DFT results

SrGa4O7 in C2/c, no. 15
functional: r²SCAN
bulk modulus: 102 GPa

CrB2 in R-3m, no. 166
functional: r²SCAN
bulk modulus: 239 GPa
lab value: CrB2 (P6/mmm): bulk modulus = 240.2 GPa (single crystal, 300 K, rectangular parallelepiped resonance)

Co3Pt2O7 in P3, no. 143
functional: r²SCAN
bulk modulus: 233 GPa

Ti3Mo2Mn4Al3C6 in Cmcm, no. 63
functional: GGA-PBEsol
bulk modulus: 188 GPa

Co6Ni5Zn in P4/mmm
functional: GGA-PBEsol
bulk modulus: 225 GPa

Ca2FeAl2Si3O12(OH) in P21/m, no. 11
functional: r2SCAN+U
bulk modulus: 120 GPa

NiBe3O in P-4m2, no. 115
functional: r²SCAN
bulk modulus: 161 GPa

Cs2Mg3H8 in C2/m, no. 12
functional: r²SCAN
bulk modulus: 25 GPa

alpha-V4As3 in Cmcm
functional: r²SCAN
bulk modulus: 100 GPa

Sc6CdGaC2 in Fm-3m
functional: r²SCAN
bulk modulus: 103 GPa

delafossite CuAlO2 in R-3m, no. 166
functional: r2SCAN+U
bulk modulus: 185 GPa
lab value: bulk modulus = 200 GPa (high-pressure X-ray diffraction)

ZrSi2N4 in P-3m1
functional: r²SCAN
bulk modulus: 99 GPa

KNa2AcBi2Se6 in C2/m, no. 12
functional: r2SCAN+rVV10
bulk modulus: 37 GPa

Ba2Sr6Ti5Re3O24 in C2/m, no. 12
functional: r2SCAN+U
bulk modulus: 190 GPa

SrYAlTiO6 in P21, no. 4
functional: r²SCAN
bulk modulus: 192 GPa

MgNiH3 in Pm-3m, no. 221
functional: r²SCAN
bulk modulus: 119 GPa